CdS (space group I4/m)
functional: PBEsol
cell volume per atom: 29.5 A^3/atom
experiment: CdS (F-43m): volume = 24.81 Å³/atom (diffraction)

CaCu2S4Si (space group I-42m), under uniaxial strain of +1.6% in the [100] direction
functional: PBEsol
cell volume per atom: 19.1 A^3/atom

AtCaHO (space group C2/m)
functional: BEEF-vdW
cell volume per atom: 24.0 A^3/atom

AsIn4NP2 (space group Amm2)
functional: r2SCAN
cell volume per atom: 23.6 A^3/atom

BeTe4Zn3 (space group P-43m)
functional: r2SCAN
cell volume per atom: 27.0 A^3/atom

CaAg2La (space group Immm)
functional: r2SCAN
cell volume per atom: 26.3 A^3/atom

AlBaF6 (space group Fm-3m)
functional: LDA
cell volume per atom: 19.9 A^3/atom

AgLi2Y3 (space group P4/mmm)
functional: r2SCAN
cell volume per atom: 25.2 A^3/atom

Se2Zr3 (space group I4/mmm)
functional: LDA
cell volume per atom: 20.3 A^3/atom

MgSSeZn (space group R3m), at a pressure of 0.5 GPa
functional: r2SCAN
cell volume per atom: 22.6 A^3/atom

NaCd2InSe2S2 (space group Fmm2)
functional: r2SCAN
cell volume per atom: 27.7 A^3/atom

ordered Sc0.5Al0.5N (space group R-3m)
functional: PBEsol
cell volume per atom: 9.8 A^3/atom

BiInO2 (space group P63/mmc)
functional: BEEF-vdW
cell volume per atom: 17.7 A^3/atom

orthorhombic LaScO3 (space group Pnma), -1.2% uniaxial strain along [010]
functional: r2SCAN
cell volume per atom: 13.3 A^3/atom
experiment: unstrained LaScO3 (Pnma): volume = 13.31 Å³/atom (diffraction)

CsAlSeS (space group Ama2)
functional: TM
cell volume per atom: 34.8 A^3/atom

Mg2Cd2SSe3 (space group P3m1)
functional: LDA
cell volume per atom: 25.9 A^3/atom

TlCu3O2 (space group P2), at 10 GPa
functional: r2SCAN
cell volume per atom: 13.1 A^3/atom

α-GeTe, at a pressure of 2 GPa
functional: PBEsol
cell volume per atom: 25.2 A^3/atom
experiment: GeTe (Fm-3m) at ambient pressure: volume = 27.16 Å³/atom (diffraction)

Bi4Se2S (space group R-3m), at 4.5 GPa
functional: optB86b-vdW
cell volume per atom: 27.3 A^3/atom

HfN3Sc2 (space group Immm)
functional: r2SCAN
cell volume per atom: 11.4 A^3/atom

IrGaO4 (space group I41md)
functional: r2SCAN
cell volume per atom: 10.3 A^3/atom

InOSn3 (space group Pm-3m), -1% biaxial strain parallel to (001)
functional: LDA
cell volume per atom: 21.7 A^3/atom

ordered Ba0.5Sr1.5Zn (space group P4mm), under uniaxial strain of +2% in the [001] direction
functional: PBEsol
cell volume per atom: 37.0 A^3/atom

C5Si7 (space group P31m)
functional: LDA
cell volume per atom: 11.4 A^3/atom